Computed values

* tetragonal SiS2 [I-42d], at 1.5 GPa: hybrid DFT (HSE06) a-axis length 5.452 Å, c 8.672 Å, mass density 2.376 g/cm3, average nearest-neighbour interatomic distance 2.128 Å, min. S–1NN distance 2.128 Å, maximum distance from S to its first-shell neighbors 2.128 Å [experiment: SiS2 (I-42d) at ambient pressure: a = 5.42, c = 8.718 Å (diffraction); SiS2 (Ibam) at ambient pressure: density 2020 kg/m³ (298 K)]
* Mg7Zn [P-6m2, No. 187], +1% uniaxial strain along [1-100]: DFT (PBEsol) a-axis length 6.269 Å, c 5.016 Å, mass density 2.305 g/cm3, average nearest-neighbour interatomic distance 3.069 Å, min. Mg–1NN distance 3.041 Å, maximum distance from Mg to its first-shell neighbors 3.210 Å
* BaAg2Ge2 [I4/mmm, No. 139]: DFT (r2SCAN) a-axis length 4.627 Å, c 10.72 Å, mass density 7.211 g/cm3, average nearest-neighbour interatomic distance 2.792 Å, min. Ge–1NN distance 2.510 Å, maximum distance from Ge to its first-shell neighbors 2.717 Å [experiment: a = 4.58, c = 10.69 Å (ThCr2Si2 type)]
* Hf2ZrSnS8 [P2, No. 3]: r²SCAN+D3(BJ) a-axis length 5.900 Å, lattice constant b 7.305 Å, c 6.314 Å, mass density 5.025 g/cm3, average nearest-neighbour interatomic distance 2.544 Å
* hexagonal Gd2O2S [P-3m1, No. 164]: DFT (PBEsol) a-axis length 3.820 Å, c 6.596 Å, mass density 7.541 g/cm3, average nearest-neighbour interatomic distance 2.403 Å, min. Gd–1NN distance 2.284 Å, maximum distance from Gd to its first-shell neighbors 2.303 Å [experiment: a = 3.852 Å (powder XRD), density 7.3 g/cm³ (Tb-activated phosphor)]
* LaY3Ag2 [P4/mmm, No. 123], +2.4% uniaxial strain along [110]: DFT (r2SCAN) a-axis length 3.658 Å, c 12.58 Å, mass density 6.130 g/cm3, average nearest-neighbour interatomic distance 3.191 Å, min. Y–1NN distance 3.088 Å, maximum distance from Y to its first-shell neighbors 3.200 Å
* Sc6Zn5Al [Cmmm, No. 65]: DFT (r2SCAN) a-axis length 4.718 Å, lattice constant b 14.18 Å, c 6.701 Å, mass density 4.620 g/cm3, average nearest-neighbour interatomic distance 2.876 Å
* Nb2WMo4 [Fmm2, No. 42]: DFT (r2SCAN) a-axis length 3.190 Å, lattice constant b 4.523 Å, c 31.60 Å, mass density 10.98 g/cm3, average nearest-neighbour interatomic distance 2.738 Å, min. W–1NN distance 2.721 Å
* PbCl2-type SnCl2, started as Pnma: r²SCAN+rVV10 a-axis length 7.802 Å, lattice constant b 4.324 Å, c 9.268 Å, mass density 4.028 g/cm3, average nearest-neighbour interatomic distance 2.679 Å, shortest Sn–X distance (X any atom) 2.644 Å [experiment: a = 7.793, b = 4.43, c = 9.207 Å (diffraction, on the paper's own axes), density 3.95 g/cm³ (given as specific gravity)]
* C9H11ClN2O [P-1, No. 2], at 2 GPa: HSE06+D3 a-axis length 6.683 Å, lattice constant b 8.644 Å, c 8.530 Å, mass density 1.545 g/cm3, average nearest-neighbour interatomic distance 1.125 Å, min. O–1NN distance 0.978 Å [experiment: C9H11ClN2O (P-1): a = 7.275, b = 8.882, c = 9.323 Å (single crystal, 293 K, single-crystal X-ray diffraction, on the paper's own axes)]
* Co6GaAl5 [Cmmm, No. 65], -0.5% biaxial strain in the (001) plane: DFT (r2SCAN) a-axis length 3.978 Å, lattice constant b 11.93 Å, c 5.676 Å, mass density 6.883 g/cm3, average nearest-neighbour interatomic distance 2.438 Å, min. Co–1NN distance 2.435 Å
* Ca2TaPbO6 [R3, No. 146]: DFT (PBEsol) a-axis length 5.697 Å, c 14.82 Å, mass density 6.747 g/cm3, average nearest-neighbour interatomic distance 2.081 Å
* UIrSi [Pnma, No. 62], +0.5% biaxial strain in the (001) plane: DFT (PBEsol) a-axis length 6.645 Å, lattice constant b 4.246 Å, c 7.395 Å, mass density 14.59 g/cm3, average nearest-neighbour interatomic distance 2.588 Å, min. U–1NN distance 2.804 Å
* MnFeB8 [P2/m, No. 10]: DFT (r2SCAN) a-axis length 4.552 Å, lattice constant b 2.974 Å, c 5.284 Å, mass density 4.579 g/cm3, average nearest-neighbour interatomic distance 1.760 Å, conventional unit cell angle β 90.07 degrees
* FeCo5Ga6 [Immm, No. 71]: DFT (r2SCAN) a-axis length 4.021 Å, lattice constant b 5.698 Å, c 12.06 Å, mass density 9.239 g/cm3, average nearest-neighbour interatomic distance 2.456 Å
* C2H6Cd [P2_1/c, No. 14], at 0.5 GPa: HSE06+D3 a-axis length 7.153 Å, lattice constant b 7.493 Å, c 7.782 Å, mass density 2.568 g/cm3, average nearest-neighbour interatomic distance 1.207 Å, min. Cd–1NN distance 2.130 Å